DFT results

BaBeHBr3 [P21/c, #14] / HSE06+D3 / calculated smallest direct band-gap energy Eg,dir 5.29 eV / crystal density 4.08 g/cm3 / energy above the convex hull of competing phases 136 meV/atom
Na2PdP2 [Pbca, #61] / HSE06 hybrid DFT / calculated smallest direct band-gap energy Eg,dir 0.89 eV
BaCd(SO4)2 [P321] / r2SCAN meta-GGA / calculated smallest direct band-gap energy Eg,dir 5.23 eV
SrHgCl4 [I41/a, #88] / HSE06 hybrid DFT / calculated smallest direct band-gap energy Eg,dir 4.16 eV
LiBeSbO3 [P-1, #2] / HSE06 hybrid DFT / calculated smallest direct band-gap energy Eg,dir 4.80 eV
KTlO [C2/m] / DFT (PBE) / calculated smallest direct band-gap energy Eg,dir 1.61 eV
Bi2O3 [Pnma] / HSE06 hybrid DFT / calculated smallest direct band-gap energy Eg,dir 3.34 eV; vs experiment: Bi2O3 (β, tetragonal, P-421c): band gap = 2.58 eV
TlLuHgSe3 [Cmcm, #63] / HSE06 hybrid DFT / calculated smallest direct band-gap energy Eg,dir 2.18 eV
AgInSnSe4 [Imma] / HSE06 hybrid DFT / calculated smallest direct band-gap energy Eg,dir 0.84 eV
Co2F7 [Cmcm, #63] / r2SCAN+U / calculated smallest direct band-gap energy Eg,dir 1.21 eV
Ba2Cu2ThSe5 [C2/m, #12] / HSE06 hybrid DFT / calculated smallest direct band-gap energy Eg,dir 1.48 eV
hexagonal barium titanium sulfide [P63/mmc, #194] / HSE06 hybrid DFT / calculated smallest direct band-gap energy Eg,dir 0.14 eV; vs experiment: band gap = 0.35 eV (lowest absorption edge in polarised infrared transmission)